First-principles data

compound & space group & theory & result & experimental value \\
\hline
Ag2PO3F & C2/c & r²SCAN & electronic part of the relative permittivity (εel) 3.34; ionic permittivity 5.06; index of refraction 1.83; n_max − n_min 0.062; sub-bandgap reflectance 0.086; electronic dipole polarizability 9.82 Å³ per formula unit & - \\
rhombohedral LaFeO3 & - & HSE06 & electronic part of the relative permittivity (εel) 5.26; index of refraction 2.29; n_max − n_min 0.067; sub-bandgap reflectance 0.154; electronic dipole polarizability 8.52 Å³ per formula unit & - \\
Ca3Ta2O8 & Cmce, orthorhombic & HSE06 & electronic part of the relative permittivity (εel) 3.07; index of refraction 1.75; n_max − n_min 0.005; sub-bandgap reflectance 0.075; electronic dipole polarizability 19.2 Å³ per formula unit & - \\
SrSO3 & P21/m, monoclinic & r²SCAN & electronic part of the relative permittivity (εel) 2.98; ionic permittivity 5.56; index of refraction 1.73; n_max − n_min 0.071; sub-bandgap reflectance 0.071; electronic dipole polarizability 6.71 Å³ per formula unit & - \\
BaLaMnSnO6 & Cm, monoclinic & HSE06 & electronic part of the relative permittivity (εel) 4.66; index of refraction 2.16; n_max − n_min 0.119; sub-bandgap reflectance 0.134; electronic dipole polarizability 17.5 Å³ per formula unit & - \\
InTaO4 & I41md & HSE06 & electronic part of the relative permittivity (εel) 4.34; index of refraction 2.08; n_max − n_min 0.078; sub-bandgap reflectance 0.123; electronic dipole polarizability 9.29 Å³ per formula unit & - \\
KSmS2 & R-3m, rhombohedral & HSE06 & electronic part of the relative permittivity (εel) 4.41; index of refraction 2.10; n_max − n_min 0.251; sub-bandgap reflectance 0.126; electronic dipole polarizability 13.5 Å³ per formula unit & - \\
Nd2Cu2O5 & Pbam, orthorhombic & HSE06 & electronic part of the relative permittivity (εel) 5.24; index of refraction 2.29; n_max − n_min 0.120; sub-bandgap reflectance 0.153; electronic dipole polarizability 15.0 Å³ per formula unit & - \\
ilmenite NaSbO3 & R-3 & HSE06 & electronic part of the relative permittivity (εel) 3.01; index of refraction 1.74; n_max − n_min 0.198; sub-bandgap reflectance 0.072; electronic dipole polarizability 6.21 Å³ per formula unit & refractive index = 1.75 (powder, commercial grade, about 95% pure), size of the birefringence = 0.21 (at 589 nm, optically negative, rotary compensator) \\
Na5VO5 & Pbcm, orthorhombic & r²SCAN & electronic part of the relative permittivity (εel) 2.86; ionic permittivity 4.21; index of refraction 1.69; n_max − n_min 0.021; sub-bandgap reflectance 0.066; electronic dipole polarizability 13.7 Å³ per formula unit & - \\
MnIn2GaO6 & P1, triclinic & HSE06 & electronic part of the relative permittivity (εel) 4.52; index of refraction 2.13; n_max − n_min 0.154; sub-bandgap reflectance 0.130; electronic dipole polarizability 14.5 Å³ per formula unit & - \\
PdVO4 & I41md & r2SCAN+U and HSE06 & electronic part of the relative permittivity (εel) 9.54; ionic permittivity 21.4; index of refraction 3.09; n_max − n_min 0.238; sub-bandgap reflectance 0.261; electronic dipole polarizability 10.8 Å³ per formula unit & - \\
C5H9N2O8Y & C2221, orthorhombic & r2SCAN and r2SCAN+rVV10 & electronic part of the relative permittivity (εel) 2.48; ionic permittivity 3.51; index of refraction 1.57; n_max − n_min 0.074; sub-bandgap reflectance 0.050; electronic dipole polarizability 20.1 Å³ per formula unit & - \\
tetragonal Na3SbS4 & - & r²SCAN & electronic part of the relative permittivity (εel) 4.28; ionic permittivity 8.43; index of refraction 2.07; n_max − n_min 0.016; sub-bandgap reflectance 0.121; electronic dipole polarizability 23.3 Å³ per formula unit & - \\
Ag2HgSiO4 & Fmm2, orthorhombic & HSE06 & electronic part of the relative permittivity (εel) 4.10; index of refraction 2.03; n_max − n_min 0.084; sub-bandgap reflectance 0.115; electronic dipole polarizability 13.9 Å³ per formula unit & - \\
Rb6HgSe4 & P63mc & r2SCAN and r2SCAN+rVV10 & electronic part of the relative permittivity (εel) 3.89; ionic permittivity 3.60; index of refraction 1.97; n_max − n_min 0.024; sub-bandgap reflectance 0.107; electronic dipole polarizability 47.3 Å³ per formula unit & - \\